DFT results

[HISS+SOC] ordered Mg0.4Cd0.6S0.2Te0.8 (Cm), (010) surface, 9.0 Å film: CBM depth below vacuum = 3.37 eV
[rVV10] GeSe (R-3m), sheet, 4 layers: CBM depth below vacuum = 4.58 eV [experimental value: GeSe (Pnma): electron affinity = 4.27 eV (ionisation energy less the band gap)]
[revTPSS] Ga6Te2Se3S (Cm), 2D sheet, 1 layer (remark: doubtful): CBM depth below vacuum = 3.66 eV
[PBEsol] UO2Cl, 2D sheet: CBM depth below vacuum = 5.67 eV
[HSE06] PtSe2Br2, 2D sheet: CBM depth below vacuum = 5.18 eV
[HSE06] ordered Mg0.5Cd0.5Te (R3m), (11-20) surface, 4.6 Å film: CBM depth below vacuum = 2.98 eV
[r2SCAN] LiNd2O3H (Immm), (010) surface, 5.5 Å film: CBM depth below vacuum = 2.65 eV
[vdW-DF2] Pb3CdSnTe5 (Cm), (010) surface, 4.5 Å film: CBM depth below vacuum = 4.10 eV